Calculated properties

Within DFT-PBEsol, GeWO5 (Pmma, No. 51) is found to have a calculated band gap of 0.0 eV. cubic BaZrO3 (Pm-3m) was studied in DFT-PBEsol, where its calculated band gap equals 3.2 eV. Experimentally, BaZrO3 (Pm-3m) has a band gap of 4.74 eV (cubic perovskite, UV-visible transmittance). Within SCAN, GaIn3Se2S2 (P3m1, No. 156) (under biaxial strain of +4.5% in the (0001) plane, other dimensions fixed) is found to have a calculated band gap of 0.2 eV. Within HSEsol, delafossite AgInO2 (R-3m) is found to have a calculated band gap of 1.4 eV. Experimentally, it has a band gap of 1.9 eV (α, delafossite).